Simulation summary

Crystal & Symmetry & System & Theory & Remark & ω_max(Γ) [cm⁻¹] & measured \\
\hline
ZnNi4Sc & F-43m, no. 216 & - & PBEsol & without LO-TO splitting & 395 & - \\
VFeInBr6 & P312, no. 149 & - & PBEsol & not the ground state; without LO-TO splitting & 252 & - \\
Zn3MgS2Se2 & Fmm2, no. 42 & - & PBEsol & without LO-TO splitting & 338 & - \\
GaAgSe2O8 & C2/m, no. 12 & under biaxial strain of -2% in the (001) plane & r2SCAN+D3(BJ)-ATM & without LO-TO splitting & 968 & - \\
GaRu3Sc2 & Cmmm, no. 65 & - & HSE06 & without LO-TO splitting & 271 & - \\
Ag8Pt & I4/mmm, no. 139 & - & r2SCAN & without LO-TO splitting & 155 & - \\
In2GaP2Bi & Cm, no. 8 & - & PET-OMat-S (machine-learned potential) & without LO-TO splitting & 320 & - \\
R-Nb2O5 & - & -3% [001] uniaxial strain, lateral dimensions fixed & r2SCAN & without LO-TO splitting & 839 & unstrained Nb2O5 (N, C2/m): highest zone-centre phonon 995 cm⁻¹ (298 K) \\
rutile SnO2 & P42/mnm & -3.6% biaxial strain in the (100) plane, other dimensions held & rigid-ion Morse (force field) & without LO-TO splitting & 949 & unstrained SnO2 (rutile, P42/mnm): highest zone-centre phonon 782 cm⁻¹ (single crystal, B2g) \\
Ga2O3 & R-3, no. 148 & under 3 GPa pressure & PBEsol & without LO-TO splitting & 680 & Ga2O3 (monoclinic beta, C2/m) at ambient pressure: highest zone-centre phonon 766.9 cm⁻¹ (single crystal, 293 K, polarized micro-Raman) \\
zinc blende ZnS & F-43m, no. 216 & ε_[001] = -1%, uniaxial & PBEsol+U+D3(BJ)-ATM & without LO-TO splitting & 297 & unstrained ZnS (F-43m): highest zone-centre phonon 277 cm⁻¹ (Raman scattering at room temperature) \\
HgLi2GeS2Te2 & C2, no. 5 & - & PBEsol & without LO-TO splitting & 405 & - \\